DFT results

HSE12 gives AgSe2TaO7 [Cmcm] a calculated band gap of 4.27 eV. Measurements on it find a band gap of 3.55 eV (powder, 295 K, diffuse reflectance).
rVV10 gives HfSnTe2 [P4mm] a bulk modulus of 41 GPa.
BEEF-vdW gives CuAgAl2Te4 [I-4] a bulk modulus of 43 GPa.
PET-OMat-S (machine-learned potential) gives Ti4Co5Ag (110) [P4/mmm] (6.3 Å thick film) a surface energy of 1.80 J/m2.